Within BEEF-vdW, Lu3MgRh3Zn2 in No. 38 is found to have a DOS within ~0.4 eV of EF of 0.506 states/eV per atom.
a Hf3In3Ti2(11-20) slab in No. 193 (film 8.2 angstroms in thickness) was studied in MS1 (remark: doubtful: it includes the strain energy of another functional's geometry), where its E_surf equals 1.8 J m⁻².
Within r2SCAN+SOC, AuPt in No. 123 is found to have a DOS within ~0.4 eV of EF of 0.809 states/eV per atom.
Al2Ga3InN4P2 in No. 5 was studied in r2SCAN, where its mass per unit volume equals 4.723 g/cm3, its mean nearest-neighbor separation equals 2.045 Å, its unit-cell parameter a equals 4.908 Å, its cell length b equals 14.48 Å, its lattice parameter c equals 4.908 Å and its β (conventional cell) equals 90.42 degrees.
Within HSE06, beta-Li3O4Ta (remark: doubtful: it includes the strain energy of another functional's geometry) is found to have a ΔHf of -2.6 eV atom⁻¹.
Within PBEsol, the neutral Mg_i defect in Mg7Sc in No. 225 (64 atoms per supercell) is found to have a DOS within ~0.4 eV of EF of 0.706 states/eV per atom.
Within HSE06, the neutral C_B defect in B2CCaPt2 in No. 139 (30-atom supercell, elemental reference states) (remark: doubtful: it includes the strain energy of another functional's geometry) is found to have a formation enthalpy of 2.2 eV.
an Ag5BiTe6(010) slab in No. 12 (film 6.2 angstroms in thickness) was studied in r2SCAN+SOC, where its DOS within ~0.2 eV of EF equals 0.695 states/eV per atom.
AsInO4 in No. 141 was studied in GAM, where its mh* (harmonic average over directions) equals 2.940 m_0.
The Ge_Al defect in AlGa4InSb6 in No. 6 (sublattice concentration 1/4) was studied in r2SCAN, where its unit-cell parameter a equals 7.650 Å, its cell length b equals 4.405 Å, its lattice parameter c equals 10.74 Å, its average distance from the impurity site to the 4 nearest atoms equals 2.712 Å and its ΔV/V (per-atom volumes) equals 0.746 %.
The (110) surface of ZrTiO4 in I41md (9.4 Å film) was studied in LDA, where its calculated minimum vertical band gap equals 2.910 eV. Experimentally, bulk ZrTiO4 (alloy, Pbcn) has a band gap of 3.65 eV (diffuse reflectance at room temperature).
Within HSE06, the neutral Vac_O defect (site 2 of 5) in Ba2O7PV in No. 8 (33 atoms per supercell) is found to have an average displacement of first-nearest-neighbor atoms away from the defect site of -0.367 Å and a displacement d_max of the most displaced host atom of 0.384 Å.
Within HSE06, Pd substituting for Ta in Ba2LaTaO6 in R-3 (1 in 4) (remark: doubtful: it includes the strain energy of another functional's geometry) is found to have an energy of substitution of 11.5 eV.
A neutral Fr vacancy in FrAg2CuSe2 in C2/m (24-atom cell, from the pure elements) was studied in r2SCAN+D4, where its formation enthalpy equals 3.7 eV.
A thin (100)-oriented layer of Al2GaLaPd (t_film ≈ 9 Å, surface ∥ parent {100}_tet, In replacing the outermost Al) was studied in HSE06, where its work function equals 4.1 eV.
Within PBEsol, a NiO6PtSr2(11-20) slab in No. 148 (film 8.3 angstroms in thickness) is found to have an E_surf of 1.1 J m⁻².